Simulation summary

| Crystal | Space group | Case | Theory | Calculated smallest direct gap [eV] | experimental value |
|---|---|---|---|---|---|
| B-V2O5 | C2/c | - | DD-PBE0 | 2.530 | V2O5 (Pmmn): smallest direct gap = 2.3 eV (powder, diffuse reflectance) |
| 2H-CuAlO2 | P6_3/mmc | (10-10) plane strained biaxially by +1.6%, remaining dimensions unchanged | WC | 2.443 | - |
| Ba2SrSnSe3S | Pm | - | HSE | 2.493 | - |
| CsBrCl2 | R-3m | - | TPSS | 2.803 | - |